HgSiF6 (R-3) by TASK → theoretical smallest valence-to-conduction band gap at the same k-point 5.073 eV
YZrIr2Al (I-4m2), under uniaxial strain of -1.2% in the [001] direction by PBEsol → density of electronic states g(E) within roughly 0.2 eV on either side of the Fermi level 0.755 states/eV per atom, energy difference ΔE with respect to the unstrained lattice 1.216 meV atom⁻¹, applied uniaxial stress (σ > 0 for tension) -1.753 GPa
Si7C (Amm2) by GFN1-xTB (tight binding) → mean atomic volume 19.1 Å³ per atom
β-SrCN2 by r2SCAN → mean atomic volume 17.2 Å³ per atom [experiment: volume = 17.12 Å³/atom (293 K, diffraction)]
Hf2Si (I4/mcm) by SCAN (remark: doubtful) → density of electronic states g(E) within roughly 0.4 eV on either side of the Fermi level 0.393 states/eV per atom
CdN6 (C2), under uniaxial strain of +2.4% in the [100] direction by r²SCAN+SOC → mean atomic volume 14.5 Å³ per atom
KLaTl2I6 (R3) by GW (G0W0 from r²SCAN) → theoretical band gap 4.99 eV
NiIr7 (Fm-3m) by PBEsol → mean atomic volume 13.7 Å³ per atom